TiCa4N4 (space group No. 2), uniaxial strain ε = -1% along [001]
functional: r2SCAN
lattice constant a: 5.993 Å
lattice constant b: 6.044 Å
lattice constant c: 8.885 Å
density: 3.100 g/cm³
mean distance to the nearest neighbour: 2.149 Å
shortest distance from Ti to its first shell of neighbours: 1.934 Å
experiment: TiCa4N4 (P-1): a = 5.976, b = 6.013, c = 8.988 Å (crystal structure determination, on the paper's own axes)

VMo3Se4Te4 (space group No. 6)
functional: r2SCAN+rVV10
lattice constant a: 5.935 Å
lattice constant b: 3.433 Å
lattice constant c: 13.73 Å
density: 6.923 g/cm³
mean distance to the nearest neighbour: 2.574 Å
β of the conventional cell: 92.35 °

wurtzite InSb
functional: r2SCAN
lattice constant a: 4.624 Å
lattice constant c: 7.610 Å
density: 5.574 g/cm³
mean distance to the nearest neighbour: 2.837 Å
shortest distance from In to its first shell of neighbours: 2.837 Å
longest distance from In to its first shell of neighbours: 2.847 Å
experiment: InSb (P63mc): a = 4.571, c = 7.522 Å (nanostructure, X-ray diffraction); InSb (sphalerite, F-43m): density = 5778 kg/m³

Zn2Sn4S3Se3 (space group No. 12), 3 GPa
functional: r2SCAN
lattice constant a: 20.65 Å
lattice constant b: 3.929 Å
lattice constant c: 6.912 Å
density: 5.888 g/cm³
mean distance to the nearest neighbour: 2.726 Å
shortest distance from S to its first shell of neighbours: 2.528 Å

Sc2Sb (space group No. 129)
functional: r2SCAN
lattice constant a: 4.225 Å
lattice constant c: 7.823 Å
density: 5.033 g/cm³
mean distance to the nearest neighbour: 2.958 Å
experiment: a = 4.211, c = 7.814 Å (293 K, diffraction)

VMg5O6 (space group No. 12)
functional: r2SCAN
lattice constant a: 5.168 Å
lattice constant b: 8.955 Å
lattice constant c: 5.166 Å
density: 3.955 g/cm³
mean distance to the nearest neighbour: 2.085 Å
β of the conventional cell: 109.5 °

NiBaF6 (space group No. 166), +1.5% (0001) biaxial strain
functional: HSE06
lattice constant a: 7.478 Å
lattice constant c: 6.952 Å
density: 4.587 g/cm³
mean distance to the nearest neighbour: 1.904 Å
shortest distance from Ba to its first shell of neighbours: 2.810 Å
longest distance from Ba to its first shell of neighbours: 2.892 Å

In4NP2Sb (space group P3m1), P3m1 order with 40% unlike pairs
functional: r2SCAN
lattice constant a: 4.106 Å
lattice constant c: 13.75 Å
density: 5.433 g/cm³
mean distance to the nearest neighbour: 2.443 Å